MoSSe (space group P-3m1) was studied in optB88-vdW, where its atomic volume equals 19.8 Å³/atom.
LiAlTi2O6 (space group Pmm2) was studied in r2SCAN, where its atomic volume equals 12.8 Å³/atom.
Within PBE, Ga2Cu (space group P4/mmm) is found to have an atomic volume of 17.2 Å³/atom. In the lab, it shows a volume of 15.59 Å³/atom (diffraction).
D022 vanadium trialuminide was studied in PET-OMat-S (machine-learned potential), where its atomic volume equals 14.7 Å³/atom.
Cu2Zn3O5 (space group R3m) was studied in SevenNet-0 (machine-learned potential), where its atomic volume equals 12.1 Å³/atom.
Within EAM (force field), NiPtAg2Cu4 (space group P4/mmm) is found to have an atomic volume of 13.6 Å³/atom.
Within PBEsol, In2GaAs2Sb (space group Cm) (+0.8% biaxial strain parallel to (100)) is found to have an atomic volume of 28.6 Å³/atom.
open-framework silicon (Si24) (under 6 GPa) was studied in GFN1-xTB (tight binding), where its atomic volume equals 22.2 Å³/atom. As measured, Si (Fd-3m) at ambient pressure has a volume of 20.02 Å³/atom (diffraction).
Within EAM (force field), CoAg2Cu2 (space group R3m) (+1.5% biaxial strain parallel to (0001)) is found to have an atomic volume of 14.4 Å³/atom.
Within SevenNet-0+D3(BJ) (machine-learned potential), Sc2GaAlO6 (space group Cm) is found to have an atomic volume of 11.1 Å³/atom.
Within vdW-DF, Ti2TaNi2PdGe3 (space group Amm2) (-1.5% biaxial strain parallel to (001)) is found to have an atomic volume of 15.2 Å³/atom.
Rh (space group Fm-3m) was studied in PBE, where its atomic volume equals 14.1 Å³/atom. Experiment gives it a volume of 13.75 Å³/atom (diffraction).
Within PET-OMat-S (machine-learned potential), GeSc2Te4 (space group Cccm) is found to have an atomic volume of 29.6 Å³/atom.
Cd3ZnS3Se (space group Pm) (+1.5% uniaxial strain parallel to [010]) was studied in PET-MAD-S 1.6 (machine-learned potential), where its atomic volume equals 24.7 Å³/atom.
Pb3Ge5 (space group Pmm2) was studied in r2SCAN, where its atomic volume equals 29.4 Å³/atom.
LaYCu2Sb4 (space group P4mm) (-1.2% uniaxial strain parallel to [100]) was studied in MACE-MPA-0 (machine-learned potential), where its atomic volume equals 24.1 Å³/atom.
α-cesium chloride (space group Pm-3m) (+0.75% biaxial strain parallel to (111)) was studied in PBE, where its atomic volume equals 37.3 Å³/atom. When unstrained CsCl (Pm-3m) is measured, the volume is 35.04 Å³/atom (diffraction).
ordered Mg0.5Zn0.5O (space group P-4m2) (under 10 GPa) was studied in PBEsol, where its atomic volume equals 11.1 Å³/atom.
PtAu (space group R-3m) was studied in LDA, where its atomic volume equals 15.5 Å³/atom.
Within LDA, In6GaAlN8 (space group P3m1) is found to have an atomic volume of 13.9 Å³/atom.
Within PBEsol, alpha-gallia (space group R-3c) (+1% uniaxial strain parallel to [0001]) is found to have an atomic volume of 9.8 Å³/atom. When unstrained Ga2O3 (C2/m) is measured, the volume is 10.44 Å³/atom (273 K, diffraction).
TiVO4 (space group I-4m2) (initial space group I-4m2) was studied in PBE, where its atomic volume equals 11.4 Å³/atom.
SnGe7 (space group P-43m) was studied in MACE-MPA-0 (machine-learned potential), where its atomic volume equals 24.7 Å³/atom.
Within PBEsol, TiMoCN (space group P3m1) (-2.4% biaxial strain in the (10-10) plane) is found to have an atomic volume of 9.7 Å³/atom.
Li3Al2Bi2 (space group C2/m) (+1% biaxial strain parallel to (010)) was studied in SevenNet-l3i5 (machine-learned potential) (remark: doubtful: it relaxed to a cell whose proportions differ from the given one's by over 8%), where its atomic volume equals 25.3 Å³/atom.
ordered Ge0.125Si0.875 (space group Amm2) (under 3 GPa) was studied in GFN1-xTB (tight binding), where its atomic volume equals 21.5 Å³/atom.
HfZrCN (space group P4/mmm) was studied in PET-OMAD-S (machine-learned potential), where its atomic volume equals 12.0 Å³/atom.
Within r2SCAN, Hf2GeSiTe2 (space group P-4m2) (remark: doubtful: it relaxed to a cell whose proportions differ from the given one's by over 8%) is found to have an atomic volume of 23.2 Å³/atom.
Within PBE+D3(BJ), TaWMo2Se8 (space group Cm) (+0.75% uniaxial strain along [010]) is found to have an atomic volume of 20.2 Å³/atom.
PbSnZr2O6 (space group P4/mmm) was studied in MACE-MPA-0 (machine-learned potential), where its atomic volume equals 14.8 Å³/atom.
Within PET-OMat-S (machine-learned potential), ordered Sn0.25Ge0.75 (space group P-4m2) is found to have an atomic volume of 27.0 Å³/atom.
fcc aluminum was studied in SevenNet-0 (machine-learned potential), where its atomic volume equals 16.5 Å³/atom. Experiment gives it a volume of 16.60 Å³/atom (diffraction).